Calculated properties

Cd2ZnTe3 (space group Cmc2_1, No. 36) ((010)-plane biaxial strain: +2%) was studied in DFT (PBEsol), where its unit-cell edge length a equals 4.557 Å, its unit-cell parameter b equals 22.91 Å, its cell length c equals 7.513 Å, its mass density equals 5.698 g/cm³, its average nearest-neighbor distance equals 2.708 Å and its shortest Zn–X distance (X in the first shell) equals 2.630 Å.
Within DFT (PBEsol), potassium hexafluoronickelate (space group Fm-3m, No. 225) is found to have a V/N of 14.3 Å3/atom.
Within optB86b-vdW, AgMg2GaSe4 (space group Pmn2_1, No. 31) (biaxially strained by +3.6% in the (010) plane, cell otherwise fixed) is found to have a harmonic average of the effective mass of holes over crystal directions of 0.438 m_e.
anatase TiO2 (space group I41/amd) (+1% biaxial strain in the (110) plane) was studied in PET-OMAD-S (machine-learned potential), where its V/N equals 11.4 Å3/atom. As measured, unstrained TiO2 (I41/amd) has a volume of 11.37 Å³/atom (298 K, diffraction).